Within PBEsol, orthorhombic Y3InAs2Br6 [No. 69] is found to have a formation energy of -1.3 eV/atom. Within LDA, a neutral missing Sc atom in rhombohedral ScZnInO4 [No. 160] (28-atom cell) is found to have a net spin moment of the cell of 3 μB and a largest spin moment on one atom of 0.385 μB. Within PBEsol, In3Al3Sb2PAs3 [P31m] is found to have a calculated band gap of 0.4 eV. A 2D slab of ZrTaSnSe5S was studied in LDA (remark: doubtful: it includes the strain energy of another functional's geometry), where its energy of mixing from ZrTaSnS6 and ZrTaSnSe6 as such sheets equals 1.857 meV/atom. Within mBJ, Sb substituting for S (next to 4 Zn) in HgZn3S2Se2 [Amm2] (12.5% Sb) is found to have a net spin moment of the cell of 1 μB and a largest spin moment on one atom of 0.259 μB. Within PBE, a 2D slab of GaSe (gallium selenide) is found to have an ionization energy of 5.8 eV. Within optB88-vdW, Ag substituting for Cd in Cu2Cd Laves phase [P63/mmc] (25% Ag) is found to have a density of states within about 0.4 eV of the Fermi level of 0.341 states/eV per atom. monoclinic GaAl3As2Sb2 [No. 6] was studied in PBEsol, where its bulk modulus equals 61 GPa. Within CHGNet 0.3.0 (machine-learned potential), a (100)-oriented surface of tetragonal YAgSb2 [No. 129] (6.4 Å film) is found to have a surface energy of 0.5 J/m2. Within rSCAN, a (11-20)-oriented surface of rhombohedral Al2PAs [No. 160] (7.9 Å film) (remark: doubtful: it includes the strain energy of another functional's geometry) is found to have a surface energy of 0.9 J/m2. A Zn dopant on an In site in cubic AuInGa [No. 216] (1 in 8) was studied in PBEsol (remark: doubtful), where its density of states within about 0.4 eV of the Fermi level equals 0.307 states/eV per atom. N substituting for O (site 4 of 6) in W3MoO12 [P4] (8.33% N) was studied in HSE06, where its calculated widest gap near the Fermi level equals 0.429 eV, its calculated gap between filled and empty levels equals 0.000 eV, its net spin moment of the cell equals 1 μB and its largest spin moment on one atom equals 0.542 μB. Neutral interstitial B in C49 zirconium disilicide (30-atom cell, Si-rich) was studied in r2SCAN, where its formation energy equals 2.6 eV. Within PBE, AuCd-type MoIr is found to have a volume of 15 Å³/atom. Experimentally, it has a volume of 14.64 Å³/atom (diffraction). The (100) surface of Mg2SnSiN4 [I-4] (11.8 Å film) was studied in LDA (remark: doubtful: it includes the strain energy of another functional's geometry), where its surface energy equals 3.2 J/m2. monoclinic AgCrSTe [No. 8] was studied in LDA, where its lattice constant a equals 6.274 Å, its lattice constant b equals 3.622 Å, its lattice constant c equals 7.325 Å, its density equals 6.650 g/cm³, its mean distance to the nearest neighbour equals 2.521 Å and its mean distance from S to its 6 nearest neighbours equals 2.522 Å. Within PBE, a (11-20)-oriented surface of trigonal GaAl2Sb3 [No. 156] (4.4 Å film) is found to have an electron affinity of 3.7 eV. C substituting for N (next to 3 Al and 1 Sc) in ScAlN2 [P3m1] (1 in 18) was studied in PBEsol, where its net spin moment of the cell equals 0.997 μB and its largest spin moment on one atom equals 0.321 μB. Within PBEsol, the neutral Ga self-interstitial in GaN (gallium nitride) (36-atom cell) is found to have a net spin moment of the cell of 0.926 μB and a largest spin moment on one atom of 0.049 μB. orthorhombic ZrTiO4 (zirconium titanate) [No. 31] was studied in PBE+U, where its calculated smallest direct gap equals 3.517 eV. Experimentally, ZrTiO4 (alloy, Pbcn) has a band gap of 3.65 eV (diffuse reflectance at room temperature). A (11-20)-oriented surface of rhombohedral GaAl4P5 [No. 160] (7.8 Å film) was studied in PBE+D4, where its ionization energy equals 5.9 eV. Within PBE, a B dopant on a C site in rhombohedral HfZrCN [No. 160] (1 in 7) is found to have a substitution energy of 1.0 eV. Within PBEsol, a (110)-oriented surface of tetragonal HfZrO4 (HZO) [No. 88] (7.1 Å film) is found to have an ionization energy of 5.8 eV. An In dopant on a Ge site in rhombohedral GeSb2Te4 (GST124) [No. 160] (1 in 4) was studied in r2SCAN+rVV10 (remark: doubtful: it includes the strain energy of another functional's geometry), where its substitution energy equals -0.6 eV.